Simulation summary

- monoclinic In2Al2PAs3 (space group Cm, monoclinic): HSE06 calculated band gap 1.66 eV
- GaN (space group P42/mnm): r²SCANh calculated band gap 3.02 eV [expt.: GaN (P63mc): band gap 3.39 eV (bulk)]
- W2Ru3Al (space group P4/mmm): HSE12s+SOC calculated band gap 0.00 eV
- Sr2PbO4-type dicadmium stannate, biaxial ε∥ = -1.2%, (100) plane: evGW@r²SCAN calculated band gap 2.09 eV
- chalcopyrite AgGaS2 (space group I-42d), +2.4% uniaxial strain along [110], other dimensions held: HSE06 calculated band gap 2.18 eV [expt.: unstrained AgGaS2 (I-42d): band gap 2.7 eV (77 K, photoluminescence excitation)]
- monoclinic Cu4SnGeS6 (space group Cm, monoclinic): HSE06 calculated band gap 0.70 eV
- rhombohedral KRb2TlCl6 (space group R-3, rhombohedral): evGW@r²SCAN calculated band gap 5.94 eV
- hexagonal GdCuO2 (space group P6_3/mmc, hexagonal): HSE06+SOC calculated band gap 3.82 eV
- cubic MgPt6Ag (space group Fm-3m, cubic): HSE06 calculated band gap 0.00 eV
- B2Al3P2As3 (space group R3m): PBEsol calculated band gap 0.42 eV
- triclinic Cu3AgGe2S4Te2 (space group P1, triclinic): r²SCAN+D3(BJ) calculated band gap 0.43 eV
- orthorhombic BaSn2 (space group Pnma, orthorhombic): HISS calculated band gap 0.45 eV
- orthorhombic TaTiC (space group Pmmn, orthorhombic), using the ZrTiC cell parameters: SCAN+rVV10 calculated band gap 0.00 eV
- tetragonal In2GeTe (space group I-42d, tetragonal), biaxial ε∥ = -1.6%, (001) plane: HISS calculated band gap 0.83 eV
- tetragonal Sn2GeSiAs4 (space group I-42m, tetragonal): HSE06 calculated band gap 0.00 eV
- trigonal Cd3HgSTe3 (space group P3m1, trigonal), -1% strain applied along the [11-20] axis: SOGGA11-X calculated band gap 2.07 eV